DFT results

Crystal, Space group, System, Theory, Remark, Result, experimental value
rhombohedral ScAlBi2 intermetallic, R3m, -, DFT (PBEsol), doubtful: the gap is so narrow that the bands may be inverted, direction-averaged hole mass m_h (harmonic mean) 0.221 m_0, -
hexagonal lithium arsenide (Li3As), P63/mmc, -, DFT (PBE), -, Hill shear modulus 30.17 GPa; Young's modulus E in the Hill approximation 70.41 GPa; C11 87.92 GPa; C12 18.91 GPa; C13 3.15 GPa, -
monoclinic indium gallium aluminum phosphide (InGaAlP3), Cm, uniaxially strained by -4.5% along [010], DFT (PBE), -, a 13.31 Å; b 3.811 Å; unit-cell parameter c 5.772 Å; theoretical density 3.832 g/cm^3; average nearest-neighbor distance 2.395 Å; minimum first-shell distance around P 2.365 Å, -
SrCaNi4As4, C2/m, +2% uniaxial strain along [100], DFT (PBE), -, electronic density of states near the Fermi level (within about 0.2 eV) 0.540 states/eV per atom, -
orthorhombic sodium gold chloride (NaAuCl2), Amm2, pressurized to 1 GPa, DFT (PBEsol), -, average volume per atom 21 Å³ per atom, -
tetragonal In, I41/amd, -, PET-OMat-S (machine-learned potential), -, average volume per atom 29 Å³ per atom, In (I4/mmm): volume 26.14 Å³/atom (diffraction)
rock-salt BaSe, Fm-3m, -, PBE+D3(BJ), -, calculated E_g (direct) 2.104 eV, "smallest direct gap 3.66 eV (NaCl structure, 2 K, at X)"
monoclinic Ge4SSe2Te, Pm, -, rev-vdW-DF2, -, minimum first-shell distance around S 2.411 Å; maximum first-shell bond length around sulfur 2.519 Å, -